First-principles data

HSE06 gives ZrCaSe₂ (space group P6₃/mmc) a calculated minimum vertical band gap of 0.994 eV.
r2SCAN-L gives Y2N (space group R-3m) (on the lattice of In2N) a density of states N(E) averaged over approximately EF ± 0.2 eV of 0.874 states/eV per atom.
When S (Fddd) is measured, the volume is 25.32 Å³/atom (diffraction). rev-vdW-DF2 predicts that S (elemental sulfur) (space group Cmme) has a V/N of 24 Å3/atom.
r2SCAN+D3(BJ) predicts that GaB₃N₂P₂ (space group Imm2) has a harmonic average of the effective mass of holes over crystal directions of 1.349 m₀.
SevenNet-l3i5+D3(BJ) (machine-learned potential) gives Hf2Te2SeS7 (space group P1) an E_f of -0.8 eV atom⁻¹.
SCAN+rVV10 gives ordered In₀.₂₅Ga₀.₇₅Te₀.₅Se₀.₅ (space group R3m) a harmonic average of the effective mass of holes over crystal directions of 0.180 m₀.
r2SCAN predicts that TiZn (space group P4/nmm) has an E_f of -0.2 eV atom⁻¹.
MACE-MPA-0+D3(BJ) (machine-learned potential) predicts that PTaO₄ (space group Amm2) has a Voigt–Reuss–Hill shear modulus of 33.83 GPa, a modulus of elasticity (Hill average) of 92.84 GPa, a largest normal-mode wavenumber at the simulation cell's Brillouin-zone center of 1042 cm-1, a Hill-averaged Poisson ratio of 0.372, a polycrystalline longitudinal sound velocity of 6.020 km/s and a shear sound speed (polycrystalline) of 2.716 km/s.